Simulation summary

Crystal, Symmetry, System, Functional, Theoretical band gap [eV], measured
tetragonal HfIr2In, "I4/mmm, tetragonal", -, rev-vdW-DF2, 0.00, -
orthorhombic MnFeB2, "Amm2, orthorhombic", -, GGA-PBEsol, 0.00, -
trigonal CaScCu2Ge2 (11-20) surface, "P-3m1, trigonal", d_slab = 8.4 Å, DFT-LDA, 0.00, -
tetragonal TiNbSe, "P4/nmm, tetragonal", "nanosheet, thickness 1 layer", r2SCAN+D3(BJ), 0.00, -
Ni2Al5, -, "(001)-oriented film, approximately 10 Å thick", HSE, 0.00, -
monoclinic InRhF6, "C2/m, monoclinic", "nanosheet, N = 2 layers", HSE12, 4.74, -
tetragonal Sc4Rh8TlInAl2, "I4/mmm, tetragonal", -, BEEF-vdW, 0.00, -
monoclinic WTi3Mo2C6 (110) surface, "C2/m, monoclinic", d_slab = 8.6 Å, optB88-vdW, 0.00, -
tetragonal CuGa2AsTe2 (100) surface, "I-4m2, tetragonal", d_slab = 4.2 Å, HSE, 1.06, -
Ca3SiO4Br2, P-1, "(010) surface, 14.6 Å film", HSE, 5.38, -
rhombohedral Nb3W (0001) surface, "R-3m, rhombohedral", d_slab = 4.6 Å, HISS, 0.00, -
monoclinic SrSb2 (110) surface, "P21/m, monoclinic", d_slab = 9.5 Å, r2SCAN+SOC, 0.00, -
tetragonal CaLa2Cu3, "P4/mmm, tetragonal", -, HSE, 0.00, -
trigonal Nb3WCN3, "P3m1, trigonal", -, HSE12s, 0.00, -
monoclinic Hf2RuAu6, "C2/m, monoclinic", -, DFT-LDA, 0.00, -
tetragonal SrCaO2, "I41/amd, tetragonal", -, vdW-DF-C09, 3.34, -
monoclinic Hf10NiPd, "C2/m, monoclinic", -, r²SCAN, 0.00, -
trigonal Cs2CoSe2F, "P-3m1, trigonal", -, HSE, 1.82, -
Mg4GaSn, -, "(101) film, about 11 Å thick ({111} on the underlying cubic axes), with Al for the outermost Mg", r²SCAN, 0.00, -
Sr6RhSb2, -, "(10-10) film, about 8 Å thick (on the ordered crystal's own axes), with Ba for the outermost Sr", HSE, 0.00, -
tetragonal YMn2B2, "I4/mmm, tetragonal", -, GGA-PBEsol, 0.00, -
NaPoSe2, I41/amd, "(101) surface, 10.7 Å film", HSE, 0.00, -
tetragonal Co4Zn (110) surface, "I4/m, tetragonal", d_slab = 11.8 Å, HISS, 0.00, -
hexagonal La2O3, P-3m1, "(10-11) surface, 8.9 Å film", HISS+SOC, 2.54, bulk La2O3 (P-3m1): band gap = 5.5 eV (optical edge)